With PET-MAD-S 1.6 (machine-learned potential), we obtain for Pb on the As site (PbAs) in AsPtSr (P63/mmc) (sublattice concentration 1/8) a substitution energy of 1.38 eV.
With PBE+D3(BJ), we obtain for CeO2S2Zr (R3m) a volume per atom of 18.1 Å³ per atom.
Calculations on AlGa3S6(010) surface (Cm) (7.3 Å thick layer) with PBE+D3 (remark: doubtful: the cells may differ in a second way, such as a distortion that only some of them made, so their differences needn't come from the stated change) yield an ionization potential (IP) of 5.37 eV.
Calculations on N substituting for C (site 4 of 4) in VSi3C4 (P3m1) (1 in 16) with DFT-PBE yield a unit cell dimension a of 3.085 Å, a cell parameter along the c axis of 10.39 Å, an average of the 4 shortest interatomic distances from the doping site of 1.934 Å and a relative change in volume per atom of -0.717 %.
With PBEsol+D3, we obtain for AlAs2Ga2P(010) surface (Imm2) (5.9 Å thick layer) an ionization potential (IP) of 5.38 eV.
Calculations on a neutral O vacancy defect (VO) (2-fold site) in BiCrO3 (R32) (30 atoms per supercell) with DFT-PBE yield a total magnetization of the cell of 18 μB and a largest local spin magnetic moment μ_spin of 2.846 μB.
Calculations on a neutral Mg vacancy defect (VMg) in antifluorite Mg2Si (24 atoms per supercell) with DFT-r2SCAN (remark: doubtful) yield a total magnetization of the cell of 0.294 μB and a largest local spin magnetic moment μ_spin of 0.019 μB.
With DFT-r2SCAN, we obtain for Ga2InP3(10-10) surface (P63mc) (3.4 Å thick layer) a γ_surf of 0.54 J m⁻².
Calculations on Cl on the C site (ClC) in B4C2La (Amm2) (sublattice concentration 1/8) with DFT-PBEsol yield a DOS near E_F (about ±0.4 eV) of 0.129 states/eV per atom.
Calculations on an atomically thin sheet of 3R-MoSe2 (2 layers thick) with WC yield a calculated E_g^dir of 1.494 eV. As measured, bulk MoSe2 (2H, P63/mmc) has a smallest direct gap of 1.69 eV (single crystal, 77 K, A exciton series limit, E perpendicular to c, exciton absorption series).
Calculations on the (010) surface of TiSnO4 (Cmmm) (6.7 Å film) with DFT-PBE yield an electron affinity (EA) of 5.22 eV.
With DFT-r2SCAN, we obtain for AlGaMn2Sn2 (P4mm) a unit cell dimension a of 4.232 Å and a cell parameter along the c axis of 6.228 Å.
Calculations on CoIn2Na3O6(010) surface (C2/m) (9.4 Å thick layer) with DFT-r2SCAN yield an electron affinity (EA) of 2.96 eV.
Calculations on alpha-quartz O2Si(0001) surface (7.4 Å thick layer) with PET-MAD-S 1.6 (machine-learned potential) yield a γ_surf of 2.53 J m⁻². Experiment gives O2Si (quartz, P3121) a mean surface energy of 0.78 J/m² (powder).
Calculations on As2Ga3N(11-20) surface (P3m1) (5.6 Å thick layer) with MS2 yield an electron affinity (EA) of 4.44 eV.
With DFT-PBEsol, we obtain for Zn on the Ag site (ZnAg) in AgTi2 (I4/mmm) (sublattice concentration 1/9) a unit cell dimension a of 2.875 Å, a cell parameter along the c axis of 11.94 Å, an average of the 12 shortest interatomic distances from the doping site of 2.867 Å and a relative change in volume per atom of -0.568 %.
Calculations on neutral antisite Pt on the Ni sublattice (PtNi) in Fe6NiPt (P4/mmm) (32-atom supercell, elemental reference states) with DFT-PBEsol yield an E_form of -0.17 eV.
With DFT-r2SCAN, we obtain for α-CNb2 (Pnma) a volume per atom of 14.1 Å³ per atom.
Calculations on the (100) surface of Pt2GeSi (Pmn21) (3.6 Å film) with DFT-PBE yield a DOS near E_F (about ±0.2 eV) of 0.504 states/eV per atom.
With DFT-PBEsol, we obtain for a neutral Nb vacancy in a sheet of NbS2 (36-atom cell) a thickness d from the bottommost to the topmost atom of 3.292 Å, an average nearest-neighbor outward relaxation at the defect site of 0.146 Å and a max. displacement of host atoms of 0.146 Å.
With Buckingham (force field), we obtain for the (010) surface of TiO2 (Pnma) (7.5 Å film) (remark: doubtful) a γ_surf of 0.89 J m⁻². In experiments on TiO2 (rutile, P42/mnm), the mean surface energy is 2.2 J/m² (calorimetry).
Calculations on MnPtSb(110) surface (F-43m) (4.4 Å thick layer) with BLYP yield a net magnetic moment μ of 1.36 Bohr magnetons per atom.
Calculations on Be3MgO4 (Cm) with DFT-PBE yield a lowest zone-center optical phonon frequency (negative if imaginary) of 210.9 1/cm and an average ε_∞ of 3.094.
With DFT (LDA), we obtain for a sheet of α-GeSe (Pnma) (3 layers) an ionization potential (IP) of 4.79 eV. When GeSe (orthorhombic layered, Pnma) is measured, the ionisation energy is 5.48 eV (XPS).
Calculations on a (110)-oriented surface of tiemannite (HgSe) (13.1 Å thick layer) with DFT-HSE06 yield a calculated E_gap of 0.90 eV. In experiments on bulk HgSe (F-43m), the band gap is 0.0 eV (zero-gap material).
With vdW-DF-cx, we obtain for L12 Pd3Pt a DOS near E_F (about ±0.4 eV) of 1.538 states/eV per atom.
With DFT (LDA), we obtain for an atomically thin sheet of Br2Pb (Cmce) (4 layers thick) an electron affinity (EA) of 4.43 eV.
Calculations on an atomically thin sheet of tetragonal OSn (2 layers thick) with DFT (LDA) yield an electron affinity (EA) of 3.78 eV. Experimentally, OSn (P4/nmm) has an electron affinity of 3.8 eV (printed film about 4 nm thick, UPS).
With AM05, we obtain for CaMg (R-3m) a DOS near E_F (about ±0.2 eV) of 1.014 states/eV per atom and a mean Fermi speed of 4.848 10⁵ m/s.
With LAK, we obtain for a neutral O interstitial in Mg4GeSiO8 (P3m1) (28-atom cell, from the pure elements) (remark: doubtful: it includes the strain energy of another functional's geometry) an E_form of 1.52 eV.
With MACE-MPA-0 (machine-learned potential), we obtain for a neutral Mo vacancy defect (VMo) in a sheet of MoS6W2 (36-atom supercell, elemental reference states) an E_form of 4.34 eV.
Calculations on Al2InO6Sc (P21/c) with DFT-PBE yield a volume per atom of 11.3 Å³ per atom.